Simulation summary

1. KInP2S7 (space group No. 5), P = 0.5 GPa: PET-OMat-S (machine-learned potential) atomic volume 25.9 A^3/atom; vs experiment: KInP2S7 (C2) at ambient pressure: volume = 24.74 Å³/atom (diffraction)
2. Mn4Ga (space group No. 87): DFT (PBEsol) atomic volume 11.0 A^3/atom
3. ZrCo6Ge4Si2 (space group No. 187), ε_biax = +2% in the (0001) plane: DFT (PBEsol) atomic volume 12.8 A^3/atom
4. Ta2TiSi2C5 (space group No. 156), P3m1 configuration, 40% heteroatomic pairs: PET-OMAD-S (machine-learned potential) atomic volume 12.3 A^3/atom
5. TaNiAgAl (space group No. 216): DFT (r2SCAN) atomic volume 15.0 A^3/atom
6. coesite (SiO2) (space group C2/c): DFT (r2SCAN) atomic volume 11.5 A^3/atom; vs experiment: volume = 12.71 Å³/atom (diffraction)
7. La2Mn4RhB4 (space group No. 69): DFT (r2SCAN) atomic volume 13.5 A^3/atom
8. Mo3CAs (space group No. 63), ε_biax = +1.5% in the (001) plane: r2SCAN+SOC atomic volume 13.9 A^3/atom
9. CeMgPO (space group No. 166): MACE-MPA-0 (machine-learned potential) atomic volume 19.0 A^3/atom
10. BeMg6Te7 (space group R3): DFT (PBEsol) atomic volume 31.4 A^3/atom
11. CS2 (space group No. 64), P = 2 GPa: r2SCAN+D3(BJ) atomic volume 21.7 A^3/atom
12. FePt4Zn (space group No. 123), ε_biax = -4.5% in the (001) plane: DFT (r2SCAN) atomic volume 13.9 A^3/atom
13. Cr2Fe2PtNi3 (space group No. 107): DFT (r2SCAN) (remark: doubtful: it relaxed to a cell whose proportions differ from the given one's by over 8%) atomic volume 12.2 A^3/atom
14. Ca2Ta3O8 (space group C2/m): DFT (LDA) atomic volume 12.7 A^3/atom
15. Ru2FeAl (space group No. 225), moments aligned in the same direction: DFT (r2SCAN) atomic volume 13.1 A^3/atom
16. ordered Zr0.5Ti0.5O2 (space group No. 12): MACE-MPA-0 (machine-learned potential) atomic volume 13.6 A^3/atom